DFT results

Calculations on Ir4GeSi (space group P4/mmm) (on the lattice of Ni4GeSi) with HSE06 hybrid DFT yield a lowest zone-centre optic mode frequency (negative when imaginary) of 115.9 cm⁻¹. Calculations on the vanadium nitride VN (space group P-62m, #189) (on the lattice of TiN) with SevenNet-0 (machine-learned potential) yield a lowest zone-centre optic mode frequency (negative when imaginary) of -147.6 cm⁻¹. Calculations on the magnesium mercury zinc telluride MgHgZn2Te4 (space group Cm, #8) with GLLB-SC yield a hole effective mass (harmonic mean over directions) of 0.222 m_0. Calculations on Al3As2Sb (space group Imm2, #44) (+4.5% biaxial strain in the (010) plane) with SCAN+rVV10 yield an elastic strain energy of 42.96 meV/atom and an average in-plane stress (tensile positive) of 5.883 GPa. With r²SCAN+D4, we obtain for As2Ba4BrH (space group R-3m, #166) (+3% biaxial strain in the (0001) plane) an average volume per atom of 35.4 Å3/atom. Calculations on the zirconium titanium cobalt selenide Zr3Ti3CoSe2 (space group P-62m, #189) with r²SCAN+rVV10 yield an average volume per atom of 17.1 Å3/atom. Calculations on GeHgRb2Se4 (space group I-42m, #121) with r2SCAN meta-GGA yield a hole effective mass (harmonic mean over directions) of 0.766 m_0. With r2SCAN meta-GGA, we obtain for Br3ClH3I2Li3 (space group Cm, #8) (+1% biaxial strain in the (001) plane, other dimensions held) (remark: without LO-TO splitting) a highest phonon wavenumber at q = 0 (without LO–TO splitting) of 2757 cm⁻¹. Calculations on Sb2Te3 (space group P2_1/m, #11) with DFT (PBEsol) yield a Voigt–Reuss–Hill shear modulus of 11.21 GPa, a VRH Young's modulus of 29.09 GPa, a νH of 0.297, a longitudinal sound velocity vl (polycrystalline) of 2.502 km/s, a vt (polycrystal) of 1.344 km/s and a Debye temperature from elastic wave velocities of 138.6 K. As measured, Sb2Te3 (R-3m) has a shear modulus of 18 GPa (polycrystal, 300 K, resonant ultrasound), a Young's modulus of 45 GPa (polycrystal, 300 K, resonant ultrasound), a longitudinal speed of sound of 2.95 km/s (polycrystal, 300 K, resonant ultrasound), a transverse speed of sound of 1.75 km/s (polycrystal, 300 K, resonant ultrasound) and a Debye temperature of 162 K. Calculations on the tantalum aluminum gallium germanide Ta8AlGaGe2 (space group P422, #89) with AM05 yield a formation energy from the elements of -0.30 eV per atom. With r²SCAN+rVV10, we obtain for NaBe4As3 (space group R-3m) (remark: doubtful: it includes the strain energy of another functional's geometry) a formation energy from the elements of -0.30 eV per atom. Calculations on the Ta-V-Pt compound Ta2VPt (space group P4/mmm, #123) with rev-vdW-DF2 yield an average volume per atom of 16.1 Å3/atom. Calculations on Ca2CO4 (space group Pnma) (on the lattice of Ca2SiO4) with r2SCAN meta-GGA yield a static k value of 15.5. Calculations on the Y-Mg-Pd-Zn compound YMg5Pd3Zn3 (space group Imm2, #44) with r2SCAN meta-GGA (remark: without LO-TO splitting) yield a highest phonon wavenumber at q = 0 (without LO–TO splitting) of 281 cm⁻¹. With HSE06 hybrid DFT, we obtain for the zirconium titanium carbide ZrTiC2 (space group P-3m1, #164) an average volume per atom of 11.3 Å3/atom. With optB86b-vdW, we obtain for PSbTi2 (space group P6_3/mmc, #194) a formation energy from the elements of -0.96 eV per atom. Calculations on the rubidium silver telluride RbAgTe (space group P6_3/mmc, #194) with r2SCAN meta-GGA yield a formation energy from the elements of -0.78 eV per atom. With vdW-DF-cx, we obtain for the Sc-Nb-Rh compound ScNbRh4 (space group F-43m, #216) (remark: without LO-TO splitting) a highest phonon wavenumber at q = 0 (without LO–TO splitting) of 337 cm⁻¹. Calculations on YNiMnZn (space group R3m) with DFT-LDA yield a magnetic moment of 0.81 μB per atom. Calculations on MoSTe (space group R3m, #160) (+2% biaxial strain in the (0001) plane, other dimensions held) with PBEsol+DMFT yield a maximum long-time d-shell magnetic moment in the paramagnetic phase of 0.069 μ_B and a largest instantaneous d-shell magnetic moment of 1.777 μ_B. With TASK, we obtain for the strontium lead selenide SrPbSe2 (space group P4/mmm, #123) a conduction-band effective mass of 0.19 m_0. With PET-OMat-S (machine-learned potential), we obtain for the Ni-Co-Pd compound NiCo2Pd (space group P4mm, #99) (remark: without LO-TO splitting) a highest phonon wavenumber at q = 0 (without LO–TO splitting) of 252 cm⁻¹. Calculations on Ag2AsGe4Sb5 (space group Cm, #8) with r2SCAN meta-GGA yield an average nearest-neighbor distance at the 4-coordinate Ag site of 2.676 Å. Calculations on GeSi (space group Fmmm, #69) with DFT-LDA (remark: without LO-TO splitting) yield a highest phonon wavenumber at q = 0 (without LO–TO splitting) of 489 cm⁻¹. In experiments on Si0.5Ge0.5 (diamond-type random alloy, Fd-3m), the highest zone-centre phonon is 490 cm⁻¹ (film, 300 K, Raman scattering).